Calculated properties

Q: What does MGGAC give for LiNbO3-type MgTiO3 [R3c] (+1.5% uniaxial strain along [1-100]) (remark: doubtful)?
A: The average electron effective mass is 1.89 m_e.

Q: What does DFT-r2SCAN give for CuNiRu [Imm2] (under uniaxial strain of +0.8% in the [010] direction)?
A: The atomic volume is 12 Å³/atom.

Q: What does DFT-r2SCAN give for PdCoAs [P4/nmm]?
A: The E_f is -0.3 eV/atom.

Q: What does DFT-HSE06 give for a sheet of GaB3N2P2 (+2% uniaxial strain in its plane, at right angles to a shortest lattice vector, other dimensions held) (remark: doubtful)?
A: The E_vac − E_VBM is 5.8 eV.

Q: What does DFT (LDA) give for TiPtNiRu [F4̄3m]?
A: The magnetic moment is 0.1 μ_B/atom.

Task: estimate the DFT-PBEsol result for RuLa₂LiO₆ [P2₁/c] (under uniaxial strain of +2% in the [100] direction).
Answer: atomic volume 12 Å³/atom
When unstrained RuLa2LiO6 (P21/c) is measured, the volume is 12.20 Å³/atom (diffraction).

Q: What does r2SCAN+rVV10 give for CaRuPb2O6 [R-3] (+3% uniaxial strain along [1-100])?
A: The computed band gap is 0.0 eV.

Task: estimate the GFN1-xTB (tight binding) result for V₆C₃O [R3].
Answer: wavenumber of the lowest-lying optical phonon at the Brillouin zone centre (negative if imaginary) 137.1 cm-1

Task: estimate the DFT-PBEsol result for GaNiCo₂ [P4/mmm].
Answer: DOS near EF (about ±0.2 eV) 1.300 states/eV per atom, average vF 1.650 10⁵ m/s, spin polarization P close to the Fermi level -78.57 % and largest on-site spin moment 1.365 μ_B

Task: estimate the PBEsol+SOC result for PtCoBr₆ [C2/m] (spins antiparallel between neighbouring (110) planes) (remark: doubtful: it includes the strain energy of another functional's geometry).
Answer: E − E(FM start) -7.60 meV per Co atom

Task: estimate the MACE-MPA-0+D3(BJ) (machine-learned potential) result for alpha-nitrogen(IV) oxide.
Answer: B0 11 GPa
Measurements on NO2 (ionic nitrosonium nitrate, orthorhombic, Pna21) find a bulk modulus of 42.3 GPa (298 K, Vinet fit, extrapolated to zero pressure, X-ray diffraction compression).

Q: What does DFT-r2SCAN give for BaLaS2Cl [P4/nmm]?
A: The atomic volume is 29 Å³/atom.

Task: estimate the PBEsol+SOC result for Ir₂FeMo [Pmmm] (fixed CrFeIr₂ cell).
Answer: magnetic moment 0.6 μ_B/atom

Q: What does DFT-PBEsol give for V₅Ta [P3̄m1]?
A: The atomic volume is 14 Å³/atom.

Task: estimate the DFT-PBEsol result for AuMn₄C₂As [P6̄m2].
Answer: B0 204 GPa

Task: estimate the DFT-PBEsol result for Sn₄CGe₃ [P3m1].
Answer: E_f 0.4 eV/atom

Task: estimate the DFT-HSE06 result for LiNbO3-type zinc metatitanate [R3c] (under uniaxial strain of +3.6% in the [0001] direction).
Answer: computed minimum direct band gap 4.687 eV, strain energy 8.266 meV per atom and uniaxial stress (+ tensile, − compressive) 7.481 GPa
Experimentally, unstrained ZnTiO3 (R-3) has a band gap of 3.06 eV.

Task: estimate the Stillinger-Weber (force field) result for Cd2Zn4S2TeSe3 [Cm] (+2% uniaxial strain along [001]).
Answer: atomic volume 25 Å³/atom

Q: What does HSE06@PBE give for W₄Se₅Te₃ [Cm]?
A: The computed band gap is 1.3 eV.

Task: estimate the SG4 result for Sn₂Pt₅ [P4/mmm] (under uniaxial strain of +1% in the [110] direction).
Answer: atomic volume 17 Å³/atom

Q: What does DFT-HSE06 give for ZnGeSe [P3m1]?
A: The DOS near EF (about ±0.2 eV) is 0.292 states/eV per atom and the average vF is 8.512 10⁵ m/s.

Task: estimate the DFT-PBEsol result for Al₂Ir₂FeMnSc₂ [P4̄m2].
Answer: Voigt–Reuss–Hill shear modulus 84.32 GPa, Hill Young's modulus EH 214.6 GPa, single-crystal elastic constant C11 283.7 GPa, single-crystal elastic constant C12 87.03 GPa, single-crystal elastic constant C13 114.7 GPa and single-crystal elastic constant C33 220.0 GPa

Q: What does DFT-r2SCAN give for ZnZr₅ [P4/mmm]?
A: The DOS near EF (about ±0.2 eV) is 1.222 states/eV per atom, the Voigt–Reuss–Hill shear modulus is 36.16 GPa, the Hill Young's modulus EH is 96.24 GPa, the single-crystal elastic constant C11 is 141.8 GPa, the single-crystal elastic constant C12 is 54.48 GPa and the single-crystal elastic constant C13 is 87.11 GPa.

Task: estimate the r2SCAN+D3(BJ) result for La₂PBr₂ [P3̄m1].
Answer: atomic volume 31 Å³/atom

Q: What does MACE-MPA-0 (machine-learned potential) give for GaCo₄Mg₃ [P4/mmm]?
A: The wavenumber of the lowest-lying optical phonon at the Brillouin zone centre (negative if imaginary) is 88.67 cm-1.

Q: What does DFT-r2SCAN give for Cs3Na2Cl3IBr [I-4m2] (on the lattice of Cs3Ag2Cl3IBr)?
A: The computed band gap is 3.9 eV.

Q: What does DFT-PBEsol give for InCd₂AgS₄ [Cm]?
A: The E_f is -0.5 eV/atom.

Q: What does TPSS give for TaTiScO₆ [P3̄1c]?
A: The computed minimum direct band gap is 3.161 eV.

Task: estimate the MACE-MPA-0 (machine-learned potential) result for W₂LaSi₂C [P4/mmm].
Answer: atomic volume 16 Å³/atom

Task: estimate the DFT-HSE06 result for Sn₄MgTe₅ [I4/m].
Answer: computed band gap 0.3 eV

Q: What does DFT-HSE06 give for SnIn₄S₄ [Pa3̄]?
A: The computed minimum direct band gap is 2.077 eV and the hole conductivity effective mass (directional harmonic mean) is 0.569 m_e.

Task: estimate the PET-MAD-S 1.6 (machine-learned potential) result for SnPb₂S₂Te [P3m1].
Answer: E_f -0.5 eV/atom